Simulation summary

Ca2TaVO6 (P-1) / r2SCAN+U / mean atomic volume 12 A^3/atom
Rb₂Sc₂PaS₆ (C2/m) / r2SCAN+rVV10 / mean atomic volume 27 A^3/atom
TlZn₄Sb₃O₁₂ (R3) / DFT (r2SCAN) / mean atomic volume 13 A^3/atom
MnNi₆Ir (P4/mmm) / DFT (r2SCAN) / mean atomic volume 12 A^3/atom
FeCoNi₃ (Cmcm) / DFT (r2SCAN) / mean atomic volume 11 A^3/atom
CeIr₂Sn₂ (P4/nmm) / DFT (r2SCAN) / mean atomic volume 22 A^3/atom [measured: volume = 20.33 Å³/atom (diffraction)]
Ca₃Bi₂F (Pnma) / r2SCAN+rVV10 / mean atomic volume 28 A^3/atom
Nb₂CrMn (Fm3̄m) / DFT (r2SCAN) / mean atomic volume 15 A^3/atom